With DFT-LDA, we obtain for Pb<sub>5</sub>SeTe<sub>4</sub> (R-3m) (uniaxial [11-20] strain of -1.5%) (remark: doubtful: the gap is so narrow that the bands may be inverted) an electron effective mass m* of 0.11 m_e.
With MS2, we obtain for NiAs-type BiPt (P6<sub>3</sub>/mmc) a mean atomic volume of 22.5 Å³ per atom. When it is measured, the volume is 22.13 Å³/atom (diffraction).
With DFT (PBEsol), we obtain for a free-standing 2D crystal of Mo<sub>2</sub>WS<sub>6</sub> an ionization potential (IP) of 5.90 eV.
Calculations on TaLi<sub>2</sub>AsO<sub>6</sub> (R-3) with PET-OMat-S (machine-learned potential) yield a wavenumber of the lowest-lying optical phonon at the Brillouin zone centre (negative if imaginary) of 109.0 cm⁻¹.
Calculations on Cd<sub>2</sub>SeTe (R3m) ((0001) plane strained biaxially by +2%, remaining dimensions unchanged) with revPBE+D3(BJ) yield an E(ε) − E(0) of 7.993 meV/atom and an average in-plane stress (σ<sub>xx</sub> + σ<sub>yy</sub>)/2 (tensile > 0) of 1.942 GPa.
With r2SCAN meta-GGA, we obtain for In3Al2As5 (Imm2) an electron effective mass m* of 0.07 m_e.
Calculations on K<sub>2</sub>ClBr (R-3m) with DFT (PBE) yield a wavenumber of the lowest-lying optical phonon at the Brillouin zone centre (negative if imaginary) of 78.74 cm⁻¹.
With DFT (PBEsol), we obtain for AlScLa<sub>2</sub>O<sub>6</sub> (R-3) ((0001) plane strained biaxially by +1.6%, remaining dimensions unchanged) a static dielectric constant ε<sub>0</sub> of 36.9.
Calculations on VTiSi (R3m) with DFT (PBEsol) yield a formation energy of -0.11 eV atom⁻¹.
Calculations on CdZnSe2 (P-4m2) with PW91 yield a mean atomic volume of 26.6 Å³ per atom.
Calculations on β-Y<sub>2</sub>Si<sub>2</sub>O<sub>7</sub> (uniaxial [010] strain of +1.5%, laterally clamped) with DFT (PBE) yield an average nearest-neighbour interatomic distance of 1.763 Å, a d<sub>min</sub>(Y–first shell) of 2.278 Å and a longest Y bond length in the first coordination shell of 2.336 Å.
With PET-OMat-S (machine-learned potential), we obtain for W<sub>2</sub>NiLi<sub>2</sub>O<sub>8</sub> (P-1) (ε<sub>biax</sub> = +2% in the (010) plane) a mean atomic volume of 11.1 Å³ per atom. As measured, unstrained W2NiLi2O8 (P-1) has a volume of 10.34 Å³/atom (diffraction).
Calculations on Ir<sub>4</sub>ScLa (F-43m) with PET-OMat-S (machine-learned potential) yield a B<sub>0</sub> of 188 GPa.
Calculations on Mo<sub>2</sub>W<sub>3</sub>N<sub>5</sub> (Amm2) with DFT (PBEsol) yield an electronic density of states near the Fermi level (within about 0.2 eV) of 0.510 states/eV per atom.
Calculations on beta-H<sub>2</sub>CdO<sub>2</sub> (uniaxial [0001] strain of -0.5%) with HSE06@PBE yield a calculated band gap of 3.21 eV. When H2CdO2 (P-3m1) is measured, the band gap is 4.45 eV (nanostructure, 40 nm, optical absorption).
Calculations on AlNi<sub>6</sub>Ru (P4/mmm) (uniaxial [110] strain of -0.8%) with DFT (PBE) yield a unit-cell parameter a of 5.054 Å, a cell length c of 3.619 Å, a D<sub>calc</sub> of 8.628 g/cm^3, an average nearest-neighbour interatomic distance of 2.526 Å, a d<sub>min</sub>(Ni–first shell) of 2.525 Å and a longest Ni bond length in the first coordination shell of 2.554 Å.
Calculations on alpha-Ga<sub>2</sub>O<sub>3</sub> (R-3c) (ε<sub>biax</sub> = -2% in the (0001) plane) with PET-OMat-S (machine-learned potential) yield a mean atomic volume of 9.9 Å³ per atom. Experiment gives unstrained Ga2O3 (C2/m) a volume of 10.44 Å³/atom (273 K, diffraction).
With PBE+D3(BJ), we obtain for InAlP<sub>2</sub> (P-3m1) a mean atomic volume of 21.5 Å³ per atom.
Calculations on LiCaTiH6 (F-43m) (on the lattice of LiSrTiH6) with HSE06 hybrid DFT yield a net magnetic moment μ of 0.11 Bohr magnetons per atom.
Calculations on PbFe2SnO6 (P4/mmm) with DFT (PBEsol) yield a mean atomic volume of 10.9 Å³ per atom.
Calculations on Zr2Mo2C3Si (P63mc) (+1.5% uniaxial strain along [1-100]) with r2SCAN meta-GGA yield an average lateral strain of -0.422 %.
Calculations on TaZrSi<sub>2</sub> (Pmmm) with DFT (PBEsol) yield an electronic density of states near the Fermi level (within about 0.2 eV) of 0.536 states/eV per atom and a ⟨v<sub>F</sub>⟩ of 5.675 10⁵ m/s.
Calculations on ZnGePAs (I2<sub>1</sub>2<sub>1</sub>2<sub>1</sub>) with PET-OMAD-S (machine-learned potential) yield a mean atomic volume of 21.0 Å³ per atom.
With vdW-DF-C09, we obtain for NbNaO<sub>3</sub> (Pm-3m) a mean atomic volume of 12.3 Å³ per atom. Experimentally, NbNaO3 (Pm-3m) has a volume of 12.24 Å³/atom (diffraction).